Simulation summary

According to r²SCAN+D3(BJ), ordered Ga0.75Al0.25Te0.25Se0.75 (P3m1, trigonal) has an orientationally averaged effective hole mass (harmonic average) of 0.379 m0. At the r2SCAN meta-GGA level, Pt3Ni4Cu (I4/mmm, tetragonal) (remark: doubtful) shows a second-order elastic constant C44 of 119.0 GPa, a local orbital moment on the most magnetic species of 0.045 μB, a VRH Poisson's ratio of 0.329, a polycrystalline longitudinal sound velocity of 4.814 km/s, an aggregate shear-wave velocity VS of 2.431 km/s and a Debye temperature derived from elastic moduli of 348.3 K. At the DFT-LDA level, Na2InBiI6 (R3) (-0.5% biaxial strain in the (0001) plane) (remark: doubtful) shows a me* of 0.58 m0. At the r2SCAN meta-GGA level, WNi7 (I4/mmm, tetragonal) (on the lattice of WPd7) shows a net magnetization of 0.34 μB per atom. At the r2SCAN meta-GGA level, RuPt2AgAu4 (R-3m, rhombohedral) shows a cell volume per atom of 16.7 Å^3/atom. At the HSE06 hybrid DFT level, NbPt3 (I4/mmm, tetragonal) (+2.4% biaxial strain in the (001) plane) shows a computed band gap Eg of 0.00 eV. According to MACE-MPA-0 (machine-learned potential), Na2AlFeO4 (P2/m, monoclinic) has a cell volume per atom of 10.5 Å^3/atom. At the M06 level, stibnite-type Bi2S3 (-1% uniaxial strain along [001]) shows a computed smallest valence-to-conduction band gap at the same k-point of 2.821 eV. When Bi2S3 (Pnma) is measured, the smallest direct gap is 1.7 eV (electrodeposited film). At the rVV10 level, VTe2 (P-3m1) (remark: doubtful: the cell is unstable against strain in DFT) shows a shear modulus (VRH average) of 9.29 GPa, a Young's modulus (Voigt–Reuss–Hill average) of 25.65 GPa, a second-order elastic constant C11 of 53.73 GPa, a second-order elastic constant C12 of 43.24 GPa, a second-order elastic constant C13 of 25.05 GPa and a second-order elastic constant C33 of 40.88 GPa. At the PET-OMat-S (machine-learned potential) level, KH2PO3S (Cm, monoclinic) (+1% biaxial strain in the (001) plane) shows a cell volume per atom of 15.3 Å^3/atom. When unstrained KH2PO3S (Cm) is measured, the volume is 14.40 Å³/atom (293 K, diffraction). At the PET-OMat-S (machine-learned potential) level, Zr2PbP (P63/mmc, hexagonal) shows a formation energy per atom of -0.88 eV/atom. According to HSE06 hybrid DFT, CsOsF6 (R-3m, rhombohedral) has a computed band gap Eg of 3.65 eV. At the TASK level, ZnO (P3m1, trigonal) (+3.6% biaxial strain in the (0001) plane, other dimensions held) shows an orientationally averaged effective hole mass (harmonic average) of 0.733 m0. Experimentally, unstrained ZnO (P63mc) has a hole mass of 0.59 m_e (overall value). According to HSE06 hybrid DFT, 9R-ZnS has a computed smallest valence-to-conduction band gap at the same k-point of 3.325 eV. Measurements on ZnS (F-43m) find a band gap of 3.7 eV (295 K, optical transmission). At the PBEsol+DMFT level, Fe6CoNi5 (P2/m, monoclinic) shows a largest lasting magnetic moment of any d shell in the paramagnetic regime of 2.062 μB and an instantaneous d-shell moment (maximum over sites) of 2.492 μB. According to HSE06 hybrid DFT, In6GaBi (P4/mmm, tetragonal) (+3% biaxial strain in the (100) plane) has a computed band gap Eg of 0.00 eV.